crystal; symmetry; theory; remark; V/N [Å³ per atom]; experiment
EuCo₂Si₂; #139; DFT-PBE; -; 15.4; -
SnSi₄C₅; #44; GFN1-xTB (tight binding); -; 11.6; -
Tl₄In₄I₃ClBr₄; #107; DFT-PBE; -; 35.6; -
Pb₂Ge₂Se₂STe₃; #8; PET-MAD-S 1.6 (machine-learned potential); doubtful: it relaxed to a cell whose proportions differ from the given one's by over 8%; 29.6; -
SnPtSe₄; #10; optB88-vdW; -; 24.7; -
TaVSe₈; #89; PET-OMat-S (machine-learned potential); -; 22.1; -
rutile GeO2; P42/mnm; DFT (LDA); -; 9.2; volume 9.23 Å³/atom (diffraction)
MoSSe; #8; MACE-MPA-0+D3(BJ) (machine-learned potential); -; 18.9; -
Nb₄SiCN₂; #139; DFT-PBE; -; 12.5; -
CsGaSe₃; #14; DFT-PBE; -; 35.6; volume 32.34 Å³/atom (diffraction)
SrCaTi₂O₆; #225; DFT (LDA); -; 11.3; -
beta-GaAlO₃; -; SevenNet-l3i5 (machine-learned potential); -; 10.2; -
tungstenite (WS₂); #194; rev-vdW-DF2; -; 18.0; volume 17.68 Å³/atom (diffraction)
MgCdZn₆O₈; #8; PBE+D3(BJ); -; 12.6; -
SrPd₄Pt; #65; MACE-MPA-0 (machine-learned potential); -; 19.2; -
MgCdZn₂Si₂O₈; #12; MACE-MPA-0 (machine-learned potential); -; 10.6; -